Calculated properties

r2SCAN predicts that CrNaK2F6 (No. 225) has a highest spin moment of any atom of 2.539 Bohr magnetons. SevenNet-l3i5+D3(BJ) (machine-learned potential) predicts that a neutral vacancy on the zinc sublattice in Zn2HgPbTe4 (No. 25) (32-atom simulation cell, with respect to the elemental phases) has an E_form of 0.65 eV. r2SCAN predicts that the Pd6La2B (0001) surface (No. 164) (15.9 Å thick film) has an E_vac − EF of 3.79 eV. mBEEF gives the (11-20) surface of MgZnS2 (P3m1) (9.7 Å film) an electron affinity χ of 3.07 eV. PBEsol predicts that a neutral K vacancy in KNa2PO3S (Cm) (32-atom cell) has a total magnetic moment per cell of 1 Bohr magnetons and a highest spin moment of any atom of 0.130 Bohr magnetons. optB88-vdW predicts that bismuth substituting for tantalum in Pt3Ta2S2Se8 (No. 2) (sublattice concentration 1/4) has a density of states within about 0.4 eV of the Fermi energy of 0.227 states/eV per atom. r2SCAN+D3(BJ) predicts that the ordered In0.5Ga0.5As (0 1 0) surface (No. 26) (7.2 Å thick film) has an electron affinity χ of 3.75 eV. PBEsol gives neutral manganese on the cobalt site (next to 4 B, 7 Co and 4 Mn) in Co3MnB2 (No. 42) (36-site supercell) a mean radial shift ⟨Δr⟩ of the defect's first neighbours (negative if inward) of -0.001 Å and a maximum host-atom displacement of 0.019 Å. HISS predicts that the SrAsH (1 1 0) surface (No. 11) (12.6 Å thick film) has an electron affinity χ of 2.43 eV. BEEF-vdW predicts that neutral zirconium on the cobalt site in B2 CoZr (32-site supercell) (remark: not the ground state) has a density of states within about 0.4 eV of the Fermi energy of 1.002 states/eV per atom, a spin polarisation in the vicinity of the Fermi level of 12.90 %, a total magnetic moment per cell of 11.96 Bohr magnetons and a highest spin moment of any atom of 1.043 Bohr magnetons. r2SCAN+D3(BJ)-ATM predicts that a neutral vacancy on the tantalum sublattice in TaTlFr2O4 (No. 44) (32-atom simulation cell, with respect to the elemental phases) has an E_form of 16.40 eV. BEEF-vdW gives GaCoFe (No. 107) a total magnetic moment per atom of 1.16 Bohr magnetons per atom. r2SCAN gives a (001) film of Y3AlSe2 (about 13 Å thick (on the ordered crystal's own axes), with Lu for the outermost Y) a density of states within about 0.2 eV of the Fermi energy of 0.188 states/eV per atom. Experimentally, undoped AgCsSe4 (P212121) has a band gap of 1.63 eV (optical diffuse reflectance). PBEsol gives a neutral vacancy on the selenium sublattice (next to 2 Ag and 1 Se) in AgCsSe4 (No. 19) (24-site supercell) a calculated largest energy gap near the Fermi level of 0.824 eV and a calculated energy gap between occupied and unoccupied states of 0.824 eV. AM05 gives cobalt substituting for iridium in AlCuIrTi (No. 216) (sublattice concentration 1/8) (remark: doubtful: it includes the strain energy of another functional's geometry) a substitution energy of 0.93 eV. In the lab, bulk Mg2Si (Fm-3m) shows a band gap of 0.77 eV (extrapolated to 0 K). HSE06 gives the anticotunnite Mg2Si (0 1 0) surface (8.3 Å thick film) (remark: doubtful) a calculated energy gap of 0.31 eV.